Simulation summary

1. tungsten molybdenum oxide (W$_{2}$MoO$_{9}$) (space group Cmmm), applied [001]–[010] shear of +1.5%: DFT (PBE) theoretical E$_{g}$^dir 1.073 eV
2. calcium bismuth oxide (Ca$_{4}$Bi$_{2}$O) (space group I4/mmm): DFT (PBEsol) G$_{VRH}$ 31.57 GPa, isotropic Young's modulus in the Voigt–Reuss–Hill (VRH) scheme 78.00 GPa, C11 100.2 GPa, C12 25.26 GPa, C13 26.33 GPa
3. Ag2ClBr (space group Imma), +3.6% biaxial strain in the (001) plane, other dimensions held: DFT (PBEsol) theoretical band gap E$_{g}$ 0.8 eV
4. MgSnN2 (space group P3m1), at 16 GPa: DFT (PBEsol) ΔV/V$_{0}$ -9.879 %
5. TiZr2O6 (space group Immm): WC (remark: doubtful: it includes the strain energy of another functional's geometry) ΔE$_{f}$ -3.4 eV atom⁻¹
6. L10 NiFe (space group P4/mmm): DFT (PBEsol) total magnetic moment per atom 1.6 μ_B/atom; vs measured: Fe0.5Ni0.5 (alloy, Fm-3m): saturation moment per atom 1.69 μB (experimental value quoted from Swartzendruber et al.)
7. tungsten sulfide (WS$_{2}$), 2D slab, uniaxial Δa/a$_{0}$ = +1.5%, with a the shortest lattice vector: MACE-MPA-0 (machine-learned potential) (remark: without LO-TO splitting) top zone-centre optical mode 417 1/cm
8. Rb4CuMnF8 (space group I4/mcm): PBE+U largest atomic spin magnetic moment 4.680 μ_B
9. K2NaNb3S9 (space group P3m1): MACE-MPA-0+D3(BJ) (machine-learned potential) volume 23 Å³ per atom
10. barium lead zirconium oxide (BaPbZr$_{2}$O$_{6}$) (space group Pmm2): DFT (PBE) unit-cell edge length a 4.213 angstrom, b-axis lattice constant 8.419 angstrom, lattice parameter c 4.256 angstrom, density ρ 6.854 g/cm3, average nearest-neighbor distance 2.198 angstrom, minimum first-shell coordination distance d$_{min}$ of Pb 2.544 angstrom
11. rubidium vanadium oxide (RbV$_{2}$O$_{5}$) (space group Pmmn): PBE+U (remark: doubtful: a reported test of magnetic order or of stability may not show what is said of it) total magnetic moment per atom 0.1 μ_B/atom
12. ordered In$_{1.5}$Ga$_{1.5}$N$_{2}$As (space group P3m1), +2.25% axial strain in the [0001] direction: DFT (PBEsol) unit-cell edge length a 3.539 angstrom, lattice parameter c 18.83 angstrom, density ρ 6.175 g/cm3, average nearest-neighbor distance 2.166 angstrom, minimum first-shell coordination distance d$_{min}$ of In 2.143 angstrom, longest center-to-vertex distance in the In coordination polyhedron 2.220 angstrom